PBEsol predicts that triclinic Cs2BaO2 in P-1 has a conduction-band effective mass of 0.41 mₑ. WC predicts that Rh2CoSb in I4/mmm has an average volume per atom of 14 Å³/atom. SevenNet-0 (machine-learned potential) gives tetragonal La2Ru4GeSb3 in P-4m2 a ΔHf of -0.6 eV/atom. r2SCAN predicts that tetragonal HfFeNi6 in P4/mmm (uniaxial strain ∥ [001]: +1%) has a calculated electronic band gap of 0.0 eV. PBEsol+DMFT predicts that monoclinic MoOBr2 in C2/m has a largest screened d-shell local moment in the paramagnetic phase of 0.240 Bohr magnetons, a max. d-shell μ_inst of 1.721 Bohr magnetons and a mass enhancement m*/m of 1.270. PET-OMat-S (machine-learned potential) gives monoclinic Au4Ni3 in Cm an average volume per atom of 15 Å³/atom. LDA gives monoclinic C14H8S2 in P2_1/c a calculated lowest direct bandgap of 2.630 eV. PBEsol gives tetragonal Sr2IrO4 in P4/mmm ((100) plane strained biaxially by -3%, remaining dimensions unchanged) a maximum local spin moment of 0.000 Bohr magnetons, an energy relative to the unstrained structure of 48.01 meV per atom and a half-trace of the in-plane stress tensor (compression negative) of -6.606 GPa. Measurements on Sr2IrO4 (I41/acd) find an ordered moment of 0.208 μB (for Ir, at 4 K, by neutron diffraction, on a single crystal). r2SCAN predicts that tetragonal Ba5Sb2OSe in P4/mmm has a harmonic mean of the directional hole effective masses of 0.285 mₑ. PBEsol+D3(BJ) gives In3GaAs3P in P4/mmm a calculated electronic band gap of 0.0 eV. SevenNet-l3i5 (machine-learned potential) predicts that orthorhombic CdSnAs2 in Pmn2_1 has a total-energy difference E − E(ordered I-42d) of 42.42 meV per atom. LDA predicts that TiNiGe half-Heusler (+2.4% strain along the [111] axis, no transverse cell relaxation) has a conduction-band effective mass of 0.89 mₑ. TASK gives orthorhombic PbZrO3 in Amm2 a median optical transition energy of 8.077 eV. PBEsol predicts that tetragonal Ca2Cr2O5 in P4/mmm (remark: not the ground state) has a ΔHf of -2.3 eV/atom. MACE-MPA-0 (machine-learned potential) predicts that La2Ga2ZnCd in P-3m1 has a B0 of 50 GPa. HSE06 gives orthorhombic WGeO4 in Pnna (-2% (001) biaxial strain) a calculated electronic band gap of 1.8 eV.